GGA-PBEsol predicts that a 2D form of ordered Sn0.5Ge0.5Te (+2% biaxial strain in its plane) (remark: without LO-TO splitting) has a highest phonon wavenumber at q = 0 (without LO–TO splitting) of 187 cm⁻¹.

CHGNet 0.3.0 (machine-learned potential) predicts that C11b MoGe2 (+0.5% biaxial strain in the (001) plane) (remark: without LO-TO splitting) has a highest phonon wavenumber at q = 0 (without LO–TO splitting) of 176 cm⁻¹.

PET-OMat-S (machine-learned potential) gives intermetallic AgCu5AlSn (space group R3m) (remark: without LO-TO splitting) a highest phonon wavenumber at q = 0 (without LO–TO splitting) of 304 cm⁻¹.

DFT-LDA predicts that beta′-AgZn (remark: without LO-TO splitting) has a highest phonon wavenumber at q = 0 (without LO–TO splitting) of 170 cm⁻¹.

PBE+D3 gives the lithium chloride LiCl (space group P63mc) (remark: without LO-TO splitting) a highest phonon wavenumber at q = 0 (without LO–TO splitting) of 391 cm⁻¹. When LiCl (Fm-3m) is measured, the highest zone-centre phonon is 201 cm⁻¹ (film, far-infrared transmission).

GGA-PBE gives ordered Mg0.5Cd0.25Zn0.25S (space group I-42m) (+1.2% biaxial strain in the (001) plane) (remark: without LO-TO splitting) a highest phonon wavenumber at q = 0 (without LO–TO splitting) of 331 cm⁻¹.

rVV10 gives ordered Ge0.5Sn0.5Br2 (space group P4/nmm) (remark: without LO-TO splitting) a highest phonon wavenumber at q = 0 (without LO–TO splitting) of 275 cm⁻¹.

SevenNet-l3i5 (machine-learned potential) predicts that intermetallic AlNbCo6 (space group P4/mmm) (remark: without LO-TO splitting) has a highest phonon wavenumber at q = 0 (without LO–TO splitting) of 273 cm⁻¹.

GGA-PBEsol gives the strontium hafnium tin oxide Sr2HfSnO6 (space group C2/m) (remark: without LO-TO splitting) a highest phonon wavenumber at q = 0 (without LO–TO splitting) of 785 cm⁻¹.

MACE-MPA-0+D3(BJ) (machine-learned potential) predicts that HfZrO4 (space group P-4m2) (+3.6% biaxial strain in the (001) plane, other dimensions held) (remark: without LO-TO splitting) has a highest phonon wavenumber at q = 0 (without LO–TO splitting) of 596 cm⁻¹.

GGA-PBEsol gives TiSiO4 (space group P2) (+3% uniaxial strain along [001], other dimensions held) (remark: without LO-TO splitting) a highest phonon wavenumber at q = 0 (without LO–TO splitting) of 1125 cm⁻¹.

PET-OMat-S (machine-learned potential) gives the magnesium cadmium mercury oxide MgCdHgO3 (space group Cmc21) (remark: without LO-TO splitting) a highest phonon wavenumber at q = 0 (without LO–TO splitting) of 528 cm⁻¹.

PET-OMAD-S (machine-learned potential) gives Mo6GaSb (space group Pm-3) (remark: without LO-TO splitting) a highest phonon wavenumber at q = 0 (without LO–TO splitting) of 258 cm⁻¹.

PET-OMat-S (machine-learned potential) predicts that intermetallic W4Ni3 (space group Fmm2) (remark: without LO-TO splitting) has a highest phonon wavenumber at q = 0 (without LO–TO splitting) of 256 cm⁻¹.

vdW-DF-cx gives intermetallic NiMo (space group Pm-3m) (on the lattice of NiFe) (remark: without LO-TO splitting) a highest phonon wavenumber at q = 0 (without LO–TO splitting) of 197 cm⁻¹.

PET-OMat-S (machine-learned potential) predicts that WC-type NbN (-2.4% biaxial strain in the (10-10) plane) (remark: without LO-TO splitting) has a highest phonon wavenumber at q = 0 (without LO–TO splitting) of 585 cm⁻¹.